compound, symmetry, system, method, volume [Å³/atom], measured
O2 Si1, "Ima2, no. 46", at 8 GPa, PBE+D3, 11.9, O2 Si1 (P3121) at ambient pressure: volume 12.58 Å³/atom (diffraction)
Ga1 O4 Sc1 Zn1, "R3m, no. 160", -, DFT-PBEsol, 11.3, -
Mg1 N2 Si1, "R3m, no. 160", -, PET-OMAD-S (machine-learned potential), 10.9, -
ordered GaTe0.5Se0.5, "P3m1, no. 156", P3m1 order with 10% unlike pairs, PET-OMAD-S+D3(BJ) (machine-learned potential), 25.3, -
SnSi3C4, P3m1, +0.75% biaxial strain in the (0001) plane, GFN1-xTB (tight binding), 11.9, -
Ag3 In1 Ni2, "P-6m2, no. 187", +2% biaxial strain in the (0001) plane, DFT (r2SCAN), 16.1, -
As6 B5 Ga1, "Pmm2, no. 25", -3% uniaxial strain along [001], DFT (LDA), 14.3, -
ordered In0.5Al0.5P, "P-4m2, no. 115", -, GFN1-xTB (tight binding), 23.7, -